compound	theory	remark	highest zone-center phonon frequency [cm-1]	measured
GaP	PBE+D3	without LO-TO splitting	360	highest zone-centre phonon = 365 cm⁻¹ (zincblende, quoted experimental phonon frequency)